First-principles data

HSE06@PBE gives sulfur on the bromine site (SBr) in cesium tetrabromopalladate(II) (space group P4/mmm) (substitution level 1/16) (remark: doubtful) a calculated maximum bandgap in the neighbourhood of the Fermi energy of 1.544 eV.
PBE0@PBE gives ordered GaTe0.25Se0.75 (space group P3m1) a calculated maximum bandgap in the neighbourhood of the Fermi energy of 1.791 eV and a calculated energy gap between occupied and unoccupied states of 1.791 eV.
r²SCAN gives tin on the arsenic site (SnAs) in Cs2SiAs2 (space group Ibam) (25% Sn-doped) a calculated maximum bandgap in the neighbourhood of the Fermi energy of 0.542 eV and a calculated energy gap between occupied and unoccupied states of 0.225 eV.
DFT-LDA gives a neutral zinc antisite on the scandium site (ZnSc) in ScZnInO4 (space group R3m) (supercell size: 28 atoms) a calculated maximum bandgap in the neighbourhood of the Fermi energy of 1.597 eV and a calculated energy gap between occupied and unoccupied states of 0.000 eV.
r²SCAN gives a neutral zinc vacancy (VZn) in ZnSiCl6 (space group R-3) (supercell size: 32 atoms) a calculated maximum bandgap in the neighbourhood of the Fermi energy of 3.121 eV and a calculated energy gap between occupied and unoccupied states of 0.000 eV.
r²SCAN gives manganese on the scandium site (MnSc) in MgScSe2I (space group I-4m2) (substitution level 1/5) a calculated maximum bandgap in the neighbourhood of the Fermi energy of 2.005 eV and a calculated energy gap between occupied and unoccupied states of 0.000 eV.
When GaP (wurtzite, P63mc) is measured, the band gap is 2.13 eV (nanostructure, 4 K). GGA-PBE predicts that Zn substituting for Ga in wurtzite GaP (space group P63mc) (5.56% Zn) has a calculated maximum bandgap in the neighbourhood of the Fermi energy of 1.394 eV and a calculated energy gap between occupied and unoccupied states of 0.000 eV.
r²SCAN gives a neutral gallium vacancy (VGa) in GaSc3O6 (space group R-3) (supercell size: 40 atoms) a calculated maximum bandgap in the neighbourhood of the Fermi energy of 4.204 eV and a calculated energy gap between occupied and unoccupied states of 0.000 eV.
GGA-PBEsol predicts that a neutral O vacancy (site 2 of 4) in HfZrO4 (space group Pc) (24-atom cell) has a calculated maximum bandgap in the neighbourhood of the Fermi energy of 2.055 eV and a calculated energy gap between occupied and unoccupied states of 1.194 eV.
HSE06@PBE gives a neutral Te-on-S antisite in Zn3SSeTe (space group P3m1) (24-atom cell) a calculated maximum bandgap in the neighbourhood of the Fermi energy of 1.453 eV and a calculated energy gap between occupied and unoccupied states of 1.453 eV.
In the lab, SnO2 (phase not stated) shows a band gap of 3.5 eV (approximate value, undoped n-type). GGA-PBE predicts that gallium on the tin site (GaSn) (site 2 of 2) in tin dioxide (space group Cmmm) (-2.4% biaxial strain in the (110) plane, 1/8 doping) has a calculated maximum bandgap in the neighbourhood of the Fermi energy of 1.174 eV and a calculated energy gap between occupied and unoccupied states of 0.000 eV.
DFT-LDA predicts that Pb3SnTi2O9 (space group P1) (remark: doubtful: it relaxed to a cell whose proportions differ from the given one's by over 8%) has a calculated maximum bandgap in the neighbourhood of the Fermi energy of 2.241 eV and a calculated energy gap between occupied and unoccupied states of 2.241 eV.